[r2SCAN+rVV10] Rb₂AgNbSe₄ (0 1 2) in Fddd, no. 70: surface energy = 0.3 J/m²
[r²SCAN] PdSbSe in P213, (100) surface: adsorption energy of O by r2SCAN = 1.49 eV, adsorption energy of OH by r2SCAN = 0.22 eV, adsorption energy of O less that of OH by r2SCAN = 1.28 eV
[r²SCAN] Hf₄ON in P2₁/c, no. 14: density = 13.49 g/cm³, energy above competing phases = 41 meV/atom, cohesive energy = 7.13 eV/atom, states at Fermi level = 0.43 per eV per atom
[r²SCAN] Ti₂TcOs in Fm3̄m, no. 225: magnetic moment = 0.0 μB per atom
[r²SCAN] ThCuAl₂ in Cmcm, no. 63: bulk modulus = 104 GPa
[r²SCAN] Cr₄Re (1 0 1) in I4/m, no. 87: work function = 4.1 eV
[r²SCAN] Fe₃InSn₂ (101̄0) in P6/mmm, no. 191: surface energy = 1.2 J/m²
[r²SCAN] Hf₂V₃Co (112̄0) in R3̄m, no. 166, nonmagnetic calculation: work function = 3.8 eV
[r²SCAN] SrMg₄Sn₂ (2 0 1) in P4₂/mnm, no. 136: work function = 3.6 eV
[r²SCAN] Ta₃S₄ in P6₃/m, no. 176: density = 8.30 g/cm³, energy above competing phases = 22 meV/atom, cohesive energy = 6.24 eV/atom, states at Fermi level = 0.44 per eV per atom
[an optimally tuned hybrid with spin-orbit coupling] ordered Mg₀.₂₅Zn₀.₇₅O in Cm, no. 8: computed band gap = 4.2 eV; vs expt.: Mg0.25Zn0.75O (alloy, P63mc): band gap = 3.83 eV (film, optical absorption)
[r²SCAN] Ga₂AlN₃ (1 0 0) in Cmc2₁, no. 36: ionization energy = 6.2 eV
[r²SCAN] HfNi₁₂Ga₃ (1 0 0) in Im3̄m, no. 229: surface energy = 2.3 J/m²
[r²SCAN] NdNiB₅O₁₀ in P2₁/c, no. 14: bulk modulus = 167 GPa
[r2SCAN+U fit to orders] double perovskite NiMnIn₂O₆, transition: Curie: mean-field Curie temperature by the fit to orders = 129 K, Curie-Weiss temperature by the fit to orders = 121 K, magnon bandwidth by the fit to orders = 60 meV, spin-wave stiffness by the fit to orders = 51 meV Å²
[r2SCAN+rVV10] CsSmSe₂ in R3̄m, no. 166 (remark: 4f moments left out): magnetic moment = 0.0 μB per atom
[DD-r2SCANH with spin-orbit coupling] ordered CdTe₀.₂₅Se₀.₇₅ in P4̄3m, no. 215: computed band gap = 1.6 eV
[HSE] BaCaCdSe3 in Cmcm: formation energy = -1.7 eV per atom
[r2SCAN+U] cubic CsFeO₂: shear modulus = 22 GPa, Young's modulus = 61 GPa
[r²SCAN] MnNiAl₂ in P4/mmm, no. 123: energy of the cheapest swap of two unlike atoms = 0.86 eV
[r²SCAN] NaBeAs in P6₃/mmc, no. 194: magnetic moment = 0.0 μB per atom
[r2SCAN+U] BaNiO₂ in Cmcm, no. 63, bromine at an interstitial site (remark: for that concentration alone): binding energy of one added Br atom = -1.18 eV
[HSE] Lu₁₅ScV₁₆O₆₄ in I4̄m2, no. 119: computed band gap = 4.5 eV
[r²SCAN] TiFe₆Ga₆ in Immm, no. 71: formation energy = -0.2 eV per atom